With DFT (PBE), we obtain for orthorhombic ordered TiSi0.5Ge0.5 [Pmmm] ((001) plane strained biaxially by +1.5%) a lattice constant a of 3.716 Å, a lattice constant b of 3.845 Å, a lattice constant c of 4.355 Å, a density of 5.242 g/cm³, a mean distance to the nearest neighbour of 2.674 Å and a shortest distance from Si to its first shell of neighbours of 2.674 Å. Calculations on monoclinic CdFeSe2 (cadmium iron selenide) [Cm] with SevenNet-0 (machine-learned potential) (remark: doubtful) yield a bulk modulus of 37 GPa. Calculations on rhombohedral Cs2SBr3I3 [R3m] with SevenNet-l3i5 (machine-learned potential) (remark: without LO-TO splitting) yield a highest zone-center phonon frequency of 235 cm⁻¹. With PBEsol0, we obtain for orthorhombic ordered W0.25Mo0.75Se2 [Pmm2] a calculated smallest direct gap of 2.210 eV. With MACE-MPA-0 (machine-learned potential), we obtain for orthorhombic intermetallic MnFePtNi [Pmmm] (under uniaxial strain of -1.5% in the [001] direction) a volume of 13.1 Å³ per atom. Calculations on an atomically thin sheet of WMoReS6 (tungsten molybdenum rhenium sulfide) (uniaxially strained in-plane by -2.4%, normal to a shortest lattice vector) with DFT (PBEsol) yield a work function of 4.08 eV. Calculations on orthorhombic perovskite lanthanum orthochromite (alternating spin-up and spin-down (110) planes) with PBEsol+U yield a largest spin moment on one atom of 2.933 μB. As measured, LaCrO3 (perovskite, Pnma) has an ordered moment of 2.8 μB (for Cr). Calculations on Sr2FeTaO6 [P4/mmm] with DFT (PBEsol) (remark: doubtful) yield a formation energy of -2.69 eV per atom. With DFT (PBE), we obtain for orthorhombic Sc3CoC4 (scandium cobalt carbide) [Immm] a lattice constant a of 3.427 Å, a lattice constant b of 4.337 Å, a lattice constant c of 11.96 Å, a density of 4.519 g/cm³, a mean distance to the nearest neighbour of 1.873 Å and a shortest distance from Co to its first shell of neighbours of 2.065 Å. Measurements on it find a = 3.393, b = 4.369, c = 11.985 Å (X-ray diffraction at room temperature, on the paper's own axes). With WC, we obtain for orthorhombic Sn3Ge3Se3TeS2 [Amm2] (remark: doubtful: the gap is so narrow that the bands may be crossed or inverted) a calculated smallest direct gap of 0.155 eV. Calculations on Heusler InCu2La with WC yield a density of states within about 0.2 eV of the Fermi level of 0.383 states/eV per atom and a mean Fermi velocity of 5.401 10⁵ m/s. With DFT (PBE), we obtain for tetragonal Ti2Na2Sb2O [I4/mmm] ((001) plane strained biaxially by +1.2%) a density of states within about 0.2 eV of the Fermi level of 0.536 states/eV per atom, a spin polarisation near the Fermi level of -15.50 %, a largest spin moment on one atom of 0.163 μB, an energy relative to the unstrained cell of 2.514 meV/atom and a mean in-plane stress, positive in tension of 1.653 GPa. With DFT (PBE), we obtain for monoclinic ZrTi3Mo4Si8 (zirconium titanium molybdenum silicide) [C2] (remark: doubtful: it includes the strain energy of another functional's geometry) a formation energy of -0.33 eV per atom. Calculations on ferroelectric orthorhombic hafnium dioxide ((001) plane strained biaxially by +2%) with DFT (PBE) yield a longest distance from Hf to its first shell of neighbours of 2.373 Å and a strain normal to the (001) plane of -0.967 %. Calculations on monoclinic ordered Sn0.2Ge0.8Te [Cm] (under uniaxial strain of -1.2% in the [100] direction) with DFT-LDA yield an energy relative to the unstrained cell of 0.603 meV/atom and a uniaxial stress, positive in tension of -0.562 GPa. Calculations on tetragonal ordered Hg0.5Zn0.5Te [P-4m2] with PET-OMat-S (machine-learned potential) yield a volume of 33.1 Å³ per atom.